{"compound": "cubic antiperovskite Ca3SbN", "method": "PET-OMat-S (machine-learned potential)", "volume per atom [Å³/atom]": 23.1, "experimental value": "volume = 22.87 Å³/atom (diffraction)"}
{"compound": "half-Heusler MgAuSn", "space_group": "F-43m", "method": "PBEsol", "volume per atom [Å³/atom]": 22.0, "experimental value": "volume = 21.95 Å³/atom (diffraction)"}
{"compound": "Si2VMo2N5", "space_group": "R3m", "system": "uniaxial [0001] strain of +0.75%", "method": "PBEsol", "volume per atom [Å³/atom]": 8.8}
{"compound": "NiFe", "space_group": "R-3m", "system": "+1.5% biaxial strain parallel to (0001)", "method": "PBEsol", "volume per atom [Å³/atom]": 11.0, "experimental value": "unstrained NiFe (P4/mmm): volume = 11.49 Å³/atom (diffraction)"}